According to PBEsol, Ba5SrLa2Sn8 [I4/mmm, no. 139] (remark: without LO-TO splitting) has a highest optical phonon frequency at Γ of 142 cm^-1.
According to HLE17, Hf3Zr2VN6 [P3m1] (+2% biaxial strain in the (0001) plane) has a N(E) within ~0.4 eV of EF of 0.493 states/eV per atom.
At the r2SCAN level, CaAu4In2 [I4/mmm, no. 139] shows a cell parameter a of 7.102 Å, a cell length c of 5.765 Å, a mass density of 12.08 g/cc and a mean nearest-neighbour (NN) spacing of 2.862 Å.
At the vdW-DF-cx level, CrPd9Ag2 [P4/mmm, no. 123] (spin-polarized, FM) (remark: doubtful: it includes the strain energy of another functional's geometry) shows a heat of formation of 0.0 eV/atom.
According to PBEsol, W5Ge3 [I4/mcm] has a N(E) within ~0.4 eV of EF of 0.619 states/eV per atom.
At the PBEsol level, Sr4Sb2S [I4/mmm, no. 139] shows a shear sound speed (polycrystalline) of 2.144 km s⁻¹ and a Debye temperature (elastic) of 215.7 K.
According to r2SCAN+SOC, Hf2NbC2N [Imm2, no. 44] has a heat of formation of -1.3 eV/atom.
According to HSE06@PBE, ZnGaAlS4 [I-4] (+1.2% biaxial strain in the (001) plane) has a calculated energy band gap of 3.9 eV.
According to r2SCAN, LaIrC2 [P4_1, no. 76] has a mass density of 9.649 g/cc, a mean nearest-neighbour (NN) spacing of 1.907 Å, a cell parameter a of 4.001 Å, a cell length c of 15.27 Å and an average nearest-neighbor distance at the 4-coordinate Ir site of 2.101 Å.
At the HSE06 level, ordered Si0.375Ge0.625 [R3m, no. 160] (ε_biax = +3% in the (0001) plane) shows a calculated minimum direct energy gap of 0.591 eV, a strain energy per atom of 23.04 meV atom⁻¹ and a mean in-plane stress σ∥ (positive = tensile) of 5.455 GPa.
According to PET-OMAD-S (machine-learned potential), K2TeI2Br2 [Pmmn, no. 59] has a Voigt–Reuss–Hill shear modulus of 6.30 GPa, an aggregate Young's modulus Y (VRH) of 16.07 GPa, a maximum zone-centre phonon frequency ω_max of the modelled cell of 166.5 cm^-1, a relative energy vs. Fmmm ordering of 4.488 meV atom⁻¹, a ν_VRH of 0.275 and a longitudinal wave velocity of the polycrystalline aggregate of 2.301 km s⁻¹.
At the MACE-MPA-0 (machine-learned potential) level, CoIr2Ge4 [C2/m] (remark: without LO-TO splitting) shows a highest optical phonon frequency at Γ of 245 cm^-1.
According to LDA, WGa12 [Im-3] has a N(E) within ~0.4 eV of EF of 0.321 states/eV per atom.
According to r2SCAN, Ba2Ir3Pt [C2/c, no. 15] (remark: doubtful) has a heat of formation of -0.3 eV/atom.
According to PBEsol, Al5Ga3P4As4 [Cm, no. 8] has a bulk elastic modulus of 71 GPa.
According to PBEsol, Sr2CuGe [R3m] has a lowest optical phonon frequency at Γ (imaginary shown as negative) of 78.45 cm^-1.
At the MACE-MPA-0 (machine-learned potential) level, MoSi2 [P4/mmm] shows a heat of formation of -0.1 eV/atom. In experiments on MoSi2 (tetragonal, I4/mmm), the formation enthalpy is -131.5 kJ/mol.
According to SCAN, V3B2 [P4/mbm, no. 127] (ε_biax = +0.8% in the (001) plane) has a reflectivity R(λ = 589 nm) of 53.88 %, a refractive index at a wavelength of 589 nm of 3.622, an optical constant k at λ = 589 nm of 3.170, a refractive index at a wavelength of 193 nm of 1.806 and an optical constant k at λ = 193 nm of 2.590.
At the HISS+SOC level, PdNi2InSb [P3m1, no. 156] (ε_biax = +2% in the (0001) plane) shows an atomic volume of 16 Å^3/atom.
According to vdW-DF-cx, K4OBr2 [I4/mmm] (+3% uniaxial strain along [110]) has an average electron effective mass of 0.40 m₀.
At the PBEsol level, Sr3Ag2Zn2Sb4 [P-3m1, no. 164] shows a N(E) within ~0.4 eV of EF of 0.113 states/eV per atom, a Voigt–Reuss–Hill shear modulus of 22.74 GPa, an aggregate Young's modulus Y (VRH) of 58.92 GPa, an elastic constant C11 of 102.4 GPa, an elastic constant C12 of 42.42 GPa and an elastic constant C13 of 26.91 GPa.
According to r2SCAN, Cs2PdS2 [Cmc2_1, no. 36] (biaxially strained by -3.6% in the (100) plane, cell otherwise fixed) has a mean in-plane stress σ∥ (positive = tensile) of -3.236 GPa.
At the vdW-DF-C09 level, ordered Cs0.5K1.5S [Ibam, no. 72] shows an average electron effective mass of 0.34 m₀.
According to rVV10, C18H14O2Se2 [P-1, no. 2] (ε_biax = +3% in the (001) plane) has an atomic volume of 11 Å^3/atom.
According to rev-vdW-DF2, B2 LuZn [Pm-3m] has an atomic volume of 21 Å^3/atom. Experimentally, it has a volume of 21.27 Å³/atom (diffraction).
At the LDA level, Ti3Cu [Pm-3m, no. 221] (cell parameters taken from Zr3Cu) shows a N(E) within ~0.2 eV of EF of 2.149 states/eV per atom, a Fermi velocity averaged over the Fermi surface of 1.402 10⁵ m/s and a maximum site-projected spin moment of 0.000 μ_B.
At the r2SCAN level, K4CdAsP [R3m, no. 160] (cell parameters taken from K4ZnAsP) shows an average electron effective mass of 0.28 m₀.
According to AM05, BaCoO2 [Cmme] (remark: doubtful: it includes the strain energy of another functional's geometry) has a heat of formation of -1.7 eV/atom.
At the WC level, Fe5CoZn2 [Pbam, no. 55] shows a net magnetic moment μ of 1.8 Bohr magnetons per atom.
At the r2SCAN+D3(BJ) level, As4SeO7 [P-1, no. 2] (remark: doubtful) shows an average electron effective mass of 1.42 m₀.
According to PBEsol, La4SbP2Se [P2/m, no. 10] has a N(E) within ~0.2 eV of EF of 0.315 states/eV per atom, a Voigt–Reuss–Hill shear modulus of 40.82 GPa, an aggregate Young's modulus Y (VRH) of 103.0 GPa, a ν_VRH of 0.262, a longitudinal wave velocity of the polycrystalline aggregate of 4.610 km s⁻¹ and a shear sound speed (polycrystalline) of 2.618 km s⁻¹.
At the PET-OMat-S (machine-learned potential) level, Sr4GeTeSe4 [I4/m, no. 87] shows a lowest optical phonon frequency at Γ (imaginary shown as negative) of -113.4 cm^-1.